HSE03 gives MnAcTeO6 (P-31m, no. 162) (remark: not the ground state) a net moment of 0.33 μB per atom.
DFT (PBEsol) predicts that rock-salt BaS (Fm-3m) (+1.6% biaxial strain in the (111) plane) (remark: without LO-TO splitting) has a top optical phonon of 142 cm⁻¹. Experimentally, unstrained BaS (Fm-3m) has a highest zone-centre phonon of 150 cm⁻¹ (infrared reflection TO mode).